Calculated properties

- SiTi3N2 (Amm2): PBEsol formation energy -1.10 eV/atom
- MgHgS$_{2}$ (P$\bar{4}$m2, #115): PBE+D3 formation energy -0.95 eV/atom
- calcite LuBO$_{3}$ (R$\bar{3}$c, #167): PBEsol formation energy -3.14 eV/atom
- TiNb$_{2}$Al (P4/mmm, #123): PET-OMAD-S (machine-learned potential) formation energy -0.08 eV/atom
- LiPO3 (R-3c): LAK (remark: doubtful: it includes the strain energy of another functional's geometry) formation energy -2.28 eV/atom [experiment: LiPO3 (monoclinic, P2/c): formation enthalpy = -1254.8 kJ/mol (298 K)]
- La$_{3}$ZnAg$_{2}$ (P$\bar{3}$m1, #164): r2SCAN formation energy -0.29 eV/atom
- BP (Fm-3m): PBEsol+D3(BJ) formation energy 0.49 eV/atom [experiment: BP (F-43m): formation enthalpy = -115 kJ/mol (give or take 0.024, from β-rhombohedral boron and white phosphorus, at 298 K, by fluorine combustion calorimetry)]
- BaZn (Pm$\bar{3}$m, #221): r2SCAN+SOC formation energy -0.16 eV/atom
- EuGe2-type CaSi$_{2}$ (P$\bar{3}$m1, #164): r2SCAN formation energy -0.41 eV/atom [experiment: CaSi2 (R-3m): formation enthalpy = -151.04 kJ/mol]
- AgBiS$_{2}$ (R$\bar{3}$m, #166): optB88-vdW formation energy -0.39 eV/atom [experiment: AgBiS2 (phase not stated): formation enthalpy = -118.6 kJ/mol, or -0.3073 eV/atom (298 K, EMF)]
- BaSr2Hg3 (P-3m1): PBEsol formation energy -0.58 eV/atom
- TiTaRuAl (P4mm, #99): PBE formation energy -0.32 eV/atom
- Ti$_{2}$ZrC$_{3}$ (I4/mmm, #139): optB88-vdW formation energy -0.98 eV/atom
- Mo2ZrCN2 (P3m1): PBEsol formation energy -0.63 eV/atom
- B$_{2}$PN (Cm, #8): PBE (remark: doubtful: it includes the strain energy of another functional's geometry) formation energy -0.29 eV/atom
- TiZrC$_{2}$ (I4$_{1}$/amd, #141): WC (remark: doubtful: it includes the strain energy of another functional's geometry) formation energy -0.86 eV/atom
- NiAl$_{2}$ (P$\bar{3}$m1, #164): r2SCAN formation energy -0.31 eV/atom
- Pd$_{2}$CuIn (P$\bar{6}$m2, #187): PBE (remark: doubtful: it includes the strain energy of another functional's geometry) formation energy -0.10 eV/atom
- Pt$_{2}$Ga$_{3}$ (P$\bar{3}$m1, #164): PBE (remark: doubtful: it includes the strain energy of another functional's geometry) formation energy -0.57 eV/atom
- zinc-blende CdSe (F$\bar{4}$3m, #216): vdW-DF-C09 formation energy -0.53 eV/atom [experiment: CdSe (P63mc): formation enthalpy = -32.6 kcal/mol (300 K)]
- NbZrRuC (P$\bar{6}$m2, #187): r2SCAN formation energy -0.49 eV/atom
- hexagonal MgB$_{2}$: PBE formation energy -0.13 eV/atom [experiment: formation enthalpy = -51.5 kJ/mol (calorimetry)]
- CoAgAl$_{2}$ (Fm$\bar{3}$m, #225): PBEsol formation energy -0.21 eV/atom
- TaRuRhTi (P4mm, #99): SCAN (remark: doubtful: it includes the strain energy of another functional's geometry) formation energy -0.65 eV/atom